Computed values

spinel-type potassium tetracyanozincate
functional: vdW-DF-cx
isotropic shear modulus: 4.10 GPa
isotropic Young's modulus: 11.4 GPa
isotropic Poisson's ratio: 0.388
elastic constant C11: 24.1 GPa
elastic constant C12: 13.4 GPa
elastic constant C13: 13.4 GPa

monoclinic Sm₂Mn₃Sb₄S₁₂ (C2/m, monoclinic)
functional: vdW-DF3-opt2
remark: 4f moments left out
spin moment of Mn: 3.99 μB

alpha-tin monoxide
functional: MS2
lattice constant a: 3.832 Å
lattice constant c: 4.839 Å
observed: a = 3.802, c = 4.836 Å (diffraction)

perovskite potassium cobalt fluoride
functional: revTPSS
formation energy: -2.16 eV/atom

rhombohedral bismuth ferrite
functional: rev-vdW-DF2
bulk modulus: 111 GPa
observed: bulk modulus 100 GPa (powder, synchrotron XRD in a diamond anvil cell at room temperature)

siderite (iron carbonate) (R3̄c, rhombohedral)
functional: vdW-DF-cx
spin moment of Fe: 3.34 μB
observed: ordered moment 5 μB (calcite type, for Fe, neutron diffraction)

rhombohedral potassium magnesium carbonate (R3̄m, rhombohedral)
functional: optB88-vdW
bulk modulus: 65 GPa
observed: bulk modulus 57 GPa (single crystal, synchrotron single-crystal XRD in a diamond-anvil cell)

FeCr2O4 (Fd-3m)
functional: PBE+D3
remark: D3 may have made this false
lattice constant a: 8.324 Å
observed: a = 8.376 Å (powder, lattice parameter determination at room temperature)